Calculations on NaPb$_2$BiS$_4$ in P2/m with r2SCAN+rVV10 yield an E$_f$ of -0.75 eV atom⁻¹.
With r2SCAN, we obtain for Sr$_{29}$Ac$_2$O$_{32}$ in C2/m an E$_f$ of -2.99 eV atom⁻¹.
With r2SCAN, we obtain for CuAlSi$_2$As$_4$ in I-4 an E$_f$ of -0.24 eV atom⁻¹.
Calculations on Ca$_5$Al$_2$ in Ibam with r2SCAN yield an E$_f$ of -0.17 eV atom⁻¹.
With r2SCAN, we obtain for LiLaLuBiO$_6$ in P2$_1$ an E$_f$ of -2.55 eV atom⁻¹.
Calculations on LiGaGeO$_4$ in I-4 with r2SCAN yield an E$_f$ of -2.02 eV atom⁻¹.
Calculations on Zn$_3$In$_3$GaAl$_3$SnSbN$_{12}$ in P1 with r2SCAN+rVV10 yield an E$_f$ of -0.53 eV atom⁻¹.
With r2SCAN+U, we obtain for Ca$_2$Ni$_5$O$_{12}$ in P-1 an E$_f$ of -1.31 eV atom⁻¹.
Calculations on CuGeO3 in C2/m with r2SCAN+U+rVV10 yield an E$_f$ of -1.42 eV atom⁻¹.
With r2SCAN, we obtain for Ag2Se in P21/c an E$_f$ of -0.12 eV atom⁻¹. Experimentally, Ag2Se (P212121) has a formation enthalpy of -43 kJ/mol (298 K, thermochemical tables).
Calculations on Pt (platinum) in Fm-3m with r2SCAN yield an E$_f$ of 0.00 eV atom⁻¹.
With r2SCAN, we obtain for Zr$_3$Pt$_2$CuIn$_2$Sb in Cm an E$_f$ of -0.84 eV atom⁻¹.